Computed values

Compound & Space group & Case & experiment & Theory & Remark & Result \\
\hline
SrCa$_2$Cu$_9$ & R$\bar{3}$m, No. 166 & (0001)-plane biaxial strain: -3% & - & r²SCAN & - & lattice constant a 5.086 Å; lattice constant c 25.55 Å; density 6.437 g/cm³; mean distance to the nearest neighbour 2.638 Å; shortest distance from Ca to its first shell of neighbours 2.978 Å; longest distance from Ca to its first shell of neighbours 3.628 Å \\
C36H22Br3N10 & P-1 & at 0.5 GPa & - & HSE06+D3(BJ) & doubtful: the run may have ended in a false, metastable or unconverged electronic or spin state & computed band gap 0.00 eV \\
Co$_5$Al$_4$Pb & P4/mmm, No. 123 & - & - & GGA-PBEsol & - & energy of formation -0.32 eV/atom \\
Pb$_3$HgTe$_4$ & C2/c, No. 15 & ordered P1 structure with 42% unlike-atom pairs & - & PET-OMat-S (machine-learned potential) & - & shear modulus (Hill average) 12.72 GPa; Young's modulus (Hill average) 32.05 GPa; highest zone-centre vibration of the computed cell 127.7 cm⁻¹; energy relative to the C2/m order 1.568 meV/atom; Poisson's ratio (Hill average) 0.260; longitudinal speed of sound in a polycrystal 2.237 km/s \\
pyrochlore lanthanum zirconate & - & (001)-plane biaxial strain: +2% & - & CHGNet 0.3.0 (machine-learned potential) & - & energy relative to the unstrained cell 7.979 meV/atom; mean in-plane stress, positive in tension 4.343 GPa \\
SrCaCu$_2$As$_2$ & P$\bar{3}$m1, No. 164 & - & - & GGA-PBEsol & - & volume 20.4 Å³/atom \\
CIN & R3m, No. 160 & - & - & SevenNet-0+D3(BJ) (machine-learned potential) & - & shear modulus (Hill average) 6.12 GPa; Young's modulus (Hill average) 16.00 GPa; elastic constant C11 8.35 GPa; elastic constant C12 5.43 GPa; elastic constant C13 5.52 GPa; elastic constant C33 137.4 GPa \\
Cd3Hg2S5 & Imm2 & - & - & LDA & - & volume 24.4 Å³/atom \\
4H-germanium & - & strained +1.5% in shear between [0001] and [11$\bar{2}$0] & - & optB88-vdW & doubtful: differences from other cells or methods may come from unequal k-meshes, smearings or other settings & lowest optical phonon at the zone centre (negative if imaginary) 45.77 cm⁻¹ \\
KCd$_2$Hg$_2$P$_3$ & R$\bar{3}$m, No. 166 & - & - & PET-MAD-S 1.6 (machine-learned potential) & - & shear modulus (Hill average) 22.60 GPa; Young's modulus (Hill average) 57.85 GPa; elastic constant C11 103.1 GPa; elastic constant C12 45.94 GPa; elastic constant C13 18.17 GPa; elastic constant C33 54.64 GPa \\
Fe$_2$Ir$_4$Pt$_3$ & C2/m, No. 12 & at the lattice parameters of Fe$_2$Ir$_4$Ni$_3$ & - & HISS & - & density of states within about 0.2 eV of the Fermi level 0.446 states/eV per atom; spin polarisation near the Fermi level -1.90 %; largest spin moment on one atom 3.453 μB \\
SmCo2P2 & #139 & [001] axis strained uniaxially by +1.6% & - & GGA-PBEsol & - & mean transverse strain -0.395 % \\
cadmium(II) oxide & Fm$\bar{3}$m, No. 225 & - & volume = 12.94 Å³/atom (diffraction) & r2SCAN+rVV10 & - & volume 13.0 Å³/atom \\
MgPbSSe & R3m, No. 160 & - & - & LDA & - & hole mass (harmonic mean over directions) 0.279 m_e \\
CoNiCu$_3$ & Imm2, No. 44 & pressurized to 5 GPa & - & EAM (force field) & - & volume 11.1 Å³/atom \\
TaRh$_6$Au$_2$ & Immm, No. 71 & - & - & r²SCAN & - & volume 14.9 Å³/atom \\
TaMo$_{15}$ & Pm$\bar{3}$m, No. 221 & - & - & r²SCAN & - & longitudinal speed of sound in a polycrystal 6.415 km/s; transverse speed of sound in a polycrystal 3.445 km/s; elastic Debye temperature 456.8 K \\
Zn2Pb5S5Se2 & Cm & - & - & r²SCAN & - & mean distance from the Zn site to its 6 nearest neighbours 2.850 Å \\
HfVNb2N2 & Amm2 & - & - & r²SCAN & - & density of states within about 0.2 eV of the Fermi level 0.714 states/eV per atom \\
MgZn$_2$SeTe$_2$ & P3m1, No. 156 & - & - & PET-OMat-S (machine-learned potential) & - & shear modulus (Hill average) 18.16 GPa; Young's modulus (Hill average) 47.63 GPa; elastic constant C11 68.50 GPa; elastic constant C12 29.80 GPa; elastic constant C13 25.12 GPa; elastic constant C33 81.90 GPa \\
zirconium digermanide & P4/nmm, No. 129 & - & - & RPA@r2SCAN & - & energy of formation -0.37 eV/atom \\
NiAg$_2$Mn$_2$O$_6$ & R3, No. 146 & pressurized to 6 GPa & - & rMS-RPBEl & - & net moment 0.18 μB/atom \\
triiron boride & I$\bar{4}$2m, No. 121 & (100)-plane biaxial strain: -2.4% & - & HSE & - & net moment 2.03 μB/atom \\
HfIn2F8 & C2/m & - & - & HSE & doubtful: it includes the strain energy of another functional's geometry & energy of formation -3.10 eV/atom \\
NiIn$_2$AlO$_6$ & R3, No. 146 & - & - & AM05 & doubtful: it includes the strain energy of another functional's geometry & energy of formation -1.63 eV/atom \\
Fe$_2$S$_3$N & Cc, No. 9 & - & - & r²SCAN & - & density 5.181 g/cm³; mean distance to the nearest neighbour 1.973 Å; lattice constant a 6.324 Å; lattice constant b 10.47 Å; lattice constant c 5.314 Å; β of the conventional cell 126.1 ° \\
In2BiSbO8 & Immm & - & - & MACE-MPA-0 (machine-learned potential) & - & energy of formation -1.48 eV/atom \\
Cu$_2$Ni$_3$Sn$_2$ & C2/m, No. 12 & pressurized to 6 GPa & - & vdW-DF2 & - & volume 16.9 Å³/atom \\
ZrRhAl$_5$ & P4/mmm, No. 123 & (100)-plane biaxial strain: -1.6% & - & r²SCAN & - & computed band gap 0.00 eV \\
Ca2BiSbO6 & R-3 & - & - & MACE-MPA-0 (machine-learned potential) & - & shear modulus (Hill average) 57.17 GPa; Young's modulus (Hill average) 147.9 GPa; elastic constant C11 222.8 GPa; elastic constant C12 104.6 GPa; elastic constant C13 69.36 GPa; elastic constant C33 166.9 GPa \\
VTiNbS$_6$ & Cm, No. 8 & -0.75% strain applied along the [010] axis & - & r2SCAN+D3(BJ) & - & net moment 0.23 μB/atom \\
SnAg$_{2}$BeSe$_{4}$ & I$\bar{4}$2m, no. 121 & +2% biaxial strain parallel to (001) & - & r²SCAN & - & energy relative to the unstrained cell 3.690 meV/atom; mean in-plane stress, positive in tension 1.200 GPa \\